hexagonal OZn in P63mc, no. 186
functional: DFT-PBEsol
lowest Γ-point phonon frequency excluding acoustic modes (imaginary reported as negative): 30.06 cm^-1

monoclinic AgKO2Tl2 in Cm, no. 8
functional: DFT-HSE06
remark: without LO-TO splitting
highest-frequency Γ mode without LO–TO splitting: 372 cm^-1

hexagonal Ga2S3 in P61, -1% biaxial strain in the (11-20) plane
functional: DFT-r2SCAN
V/N: 21.7 Å³ per atom
experiment: unstrained Ga2S3 (Cc): volume = 21.34 Å³/atom (294 K, diffraction)

hexagonal B8CrV3 in P6/mmm, no. 191
functional: MACE-MPA-0 (machine-learned potential)
V/N: 7.7 Å³ per atom